With DFT-PBE, we obtain for LuAl3O6 [#146] a me* of 0.38 m0.
With DFT-PBE, we obtain for α-CdSO4 (+1% (100) biaxial strain) a d_max from S to its first coordination shell of 1.511 Å and a strain along the (100) plane normal of -0.736 %.
Calculations on SiO2 [#92] (4 GPa) with SevenNet-0 (machine-learned potential) yield a ΔH relative to P63/mmc of -92.64 meV per atom.
Calculations on Sn2GeSiO8 [#12] with LAK yield a theoretical lowest direct bandgap of 2.414 eV.
Calculations on Ta [Im-3m] with revPBE yield an electronic DOS in a window of about ±0.2 eV centered on the Fermi energy of 1.351 states/eV per atom, a Fermi velocity averaged over the Fermi surface of 5.852 10⁵ m/s, a stiffness matrix element C11 of 263.9 GPa and a stiffness matrix element C12 of 164.8 GPa. When it is measured, the C11 is 266 GPa (bcc) and the C12 is 161 GPa (bcc).
Calculations on 4H-SnS2 [P63mc] with r2SCAN+rVV10 yield a V/N of 23.0 A^3/atom.
Calculations on Fe3NiP4 [#6] with DFT-PBEsol yield a V/N of 11.3 A^3/atom.
Calculations on L12 Pd3Pt with rev-vdW-DF2 yield a bulk modulus B0 of 207 GPa.
Calculations on Sr2ScNbO6 [#87] (+3% uniaxial deformation along [100]) with DFT-r2SCAN yield a V/N of 13.4 A^3/atom.
Calculations on SnSi3O8 [#5] with PBE+D3 yield a me* of 0.76 m0.
With PBE+U, we obtain for VSeO4 [#14] a magnetization M of 0.17 μ_B/atom.
Calculations on Sn2Si3C5 [#156] with PET-OMat-S (machine-learned potential) yield a bulk modulus B0 of 163 GPa.
Calculations on ε-CoSi (-0.5% (001) biaxial strain) with DFT-PBE (remark: without LO-TO splitting) yield a maximum zone-center phonon frequency (no LO-TO splitting) of 429 cm^-1. When unstrained CoSi (B20 cubic, P213) is measured, the highest zone-centre phonon is 423.4 cm⁻¹ (single crystal, 40 K, inelastic neutron scattering).
Calculations on Ba2SrTi3O9 [#38] (-1.5% uniaxial deformation along [100]) with MACE-MPA-0 (machine-learned potential) yield a strain energy Es of 1.760 meV per atom and an axial stress under uniaxial loading (tensile positive) of -2.824 GPa.
With DFT-PBE, we obtain for Sn2SeTe [#166] (remark: without LO-TO splitting) a maximum zone-center phonon frequency (no LO-TO splitting) of 122 cm^-1.
With PBE+D3(BJ), we obtain for Ta2WMoSe8 [#156] (+0.75% uniaxial deformation along [11-20]) an electronic DOS in a window of about ±0.4 eV centered on the Fermi energy of 0.351 states/eV per atom, a strain energy Es of 0.506 meV per atom and an axial stress under uniaxial loading (tensile positive) of 1.150 GPa.
With DFT-PBE, we obtain for L10 FePt [P4/mmm] (+1.6% biaxial strain in the (001) plane, other dimensions held) an electronic DOS in a window of about ±0.2 eV centered on the Fermi energy of 0.714 states/eV per atom, a Fermi velocity averaged over the Fermi surface of 4.629 10⁵ m/s, a spin polarization near the Fermi level of -47.28 %, a max. atomic spin moment ms of 3.010 μ_B, a strain energy Es of 9.417 meV per atom and a mean in-plane stress σ∥ (positive = tensile) of 6.324 GPa. In experiments on FePt (P4/mmm), the ordered moment is 2.8 μB (for Fe, by neutron diffraction, on a bulk sample).
Calculations on Hg2Zn2S3Se [#156] with PBE+D3 yield a V/N of 23.5 A^3/atom.
With PBE+D3(BJ), we obtain for 1T-HfSe2 a VRH shear modulus G of 27.25 GPa, a Young's modulus (Voigt–Reuss–Hill average) of 65.66 GPa, a stiffness matrix element C11 of 121.4 GPa, a stiffness matrix element C12 of 23.86 GPa and a stiffness matrix element C13 of 8.99 GPa.
Calculations on Na2In2GeS6 [Cc] (+2.25% uniaxial strain along [100]) with DFT-PBE yield a d_max from Na to its first coordination shell of 3.207 Å and an average transverse strain of -0.920 %.
Calculations on SnSeTe [P3m1] (at 2 GPa) with DFT-PBE yield a theoretical electronic band gap of 0.00 eV.
With DFT-PBE, we obtain for ZrFe6Si6 [#65] (remark: doubtful) a d_max from Fe to its first coordination shell of 2.560 Å.
With DFT-PBEsol, we obtain for orthorhombic Ru2Si3 a directional harmonic mean hole mass ⟨1/mh*⟩⁻¹ of 0.265 m0. Experiment gives Ru2Si3 (Pbcn) a hole mass of 7.5 m_e (orthorhombic, Hall mobility and Seebeck).
Calculations on W2Re2SSe7 [#6] with DFT (LDA) yield an electronic DOS in a window of about ±0.4 eV centered on the Fermi energy of 0.379 states/eV per atom.
With DFT-r2SCAN, we obtain for ScAlN2 [P-6m2] a me* of 0.58 m0.
With DFT-PBE, we obtain for AlNbO4 [#115] (6 GPa) (remark: doubtful) a directional harmonic mean hole mass ⟨1/mh*⟩⁻¹ of 1.057 m0.
With DFT-PBE, we obtain for Hf2InC MAX phase [#194] a mass density of 11.26 g/cc, an avg. NN distance rNN of 2.495 Å, a lattice constant a of 3.327 Å, a cell length c of 14.89 Å and an average Hf-site bond length (3 nearest neighbors) of 2.274 Å. Measurements on it find a density of 11.57 g/cm³ (theoretical density from lattice parameters) and a = 3.308 Å (powder, X-ray diffraction).
Calculations on Sr4MoFe3O12 [#123] (+3% uniaxial deformation along [100]) with DFT-PBEsol yield a cell length c of 7.590 Å, a mass density of 5.763 g/cc, an avg. NN distance rNN of 2.059 Å, a distance from molybdenum to the closest atom in its first coordination shell of 1.909 Å, a d_max from Mo to its first coordination shell of 1.913 Å and an average transverse strain of -0.749 %.
Calculations on cubic SiAs2 with PBE+D3 yield an electronic DOS in a window of about ±0.4 eV centered on the Fermi energy of 0.196 states/eV per atom.
Calculations on CuGaO2 [#107] with r2SCAN+D3(BJ) yield a V/N of 12.6 A^3/atom. When CuGaO2 (R-3m) is measured, the volume is 11.32 Å³/atom (diffraction).
With DFT-PBE, we obtain for In2Ga5As7 [#1] (-2.4% (100) biaxial strain) (remark: doubtful: it relaxed to a cell whose proportions differ from the given one's by over 8%) a V/N of 24.5 A^3/atom.
Calculations on NaCaLaCl6 [#149] with AM05 yield a V/N of 28.2 A^3/atom.